First-principles data

- C₄H₆Se [C2/c]: r²SCAN+D3(BJ) calculated minimum direct energy gap 1.801 eV
- ordered ZnS₀.₂₅Se₀.₇₅ [Pmm2]: GW (G0W0@PBE) calculated minimum direct energy gap 2.513 eV
- Al₅GaInP₇ [R3m], +2% biaxial strain in the (0001) plane: SCAN+rVV10 calculated minimum direct energy gap 1.607 eV
- C₁₆H₄₈Ge₄Tl₂P₂ [P1̄]: GW (G0W0@PBE) calculated minimum direct energy gap 5.092 eV
- Pb₅SeSnTe₅ [Pm]: GW (G0W0@r²SCAN) calculated minimum direct energy gap 0.671 eV
- α-nitrogen (N), at 1 GPa: HSE06+D3 (remark: doubtful: the pseudopotential, basis or grid may have caused an error) calculated minimum direct energy gap 9.364 eV, hole effective mass (harmonic mean over directions) 7.751 m_0 [expt.: N2 (Pa-3): optical gap 8.5 eV (film, 6 K, VUV absorption)]
- Ga2GeO5 [C2/c]: hybrid DFT (HSE06) calculated minimum direct energy gap 3.480 eV
- Ge₂Mg₂O₈Sn [C2/m]: evGW0@r²SCAN calculated minimum direct energy gap 5.765 eV
- NiO₃Sr [P6₃mc]: OFR2 calculated minimum direct energy gap 1.537 eV
- C5H4N2O2 [P21/m], -3% uniaxial strain along [010], other dimensions held: optB88-vdW calculated minimum direct energy gap 2.812 eV
- C2H6Hg2O6Se2 [C2/c], at 6 GPa: TASK calculated minimum direct energy gap 2.993 eV
- PbF4 [I-43m], at 2 GPa: TASK calculated minimum direct energy gap 0.350 eV
- TeZn [R3m]: hybrid DFT (HSE06) calculated minimum direct energy gap 2.178 eV, hole effective mass (harmonic mean over directions) 0.252 m_0, shear modulus (VRH average) 23.96 GPa, Hill-averaged Young's modulus 61.52 GPa, elastic stiffness c11 81.94 GPa, elastic stiffness c12 33.86 GPa [expt.: TeZn (F-43m): hole mass 0.65 m_e (298 K), shear modulus 23.4 GPa, Young's modulus 61.1 GPa; TeZn (cubic, F-43m): band gap 2.28 eV (300 K, direct)]
- SeZn [P6₃/mmc]: sX-LDA calculated minimum direct energy gap 0.850 eV [expt.: SeZn (zincblende, F-43m): band gap 2.7 eV (298 K)]
- AuO₆Sb₃ [P2/m], on the lattice of AuBi3O6: DFT (r2SCAN) calculated minimum direct energy gap 0.882 eV
- AgKO₂ [Cmcm]: vdW-DF2 (remark: doubtful: it relaxed to a cell whose proportions differ from the given one's by over 8%) calculated minimum direct energy gap 0.927 eV